First-principles data

| formula | space group | case | method | remark | result | experimental value |
|---|---|---|---|---|---|---|
| antifluorite Mg2Si | - | - | LDA | - | VRH shear modulus G 49.25 GPa; VRH Young's modulus 116.0 GPa; c11 126.7 GPa; c12 26.54 GPa; c44 48.70 GPa; Poisson's ratio (Voigt–Reuss–Hill average) 0.177 | shear modulus = 47.6 GPa (single crystal, isotropic average of measured single-crystal elastic constants), Young's modulus = 117.7 GPa, C11 = 121 GPa (300 K), C12 = 22 GPa, C44 = 46.4 GPa, Poisson's ratio = 0.18 |
| trigonal HgSTeZn | P3m1 | neutral mercury vacancy, pure-element reservoirs, 36-atom supercell | r²SCAN | doubtful | defect formation energy 2.04 eV | - |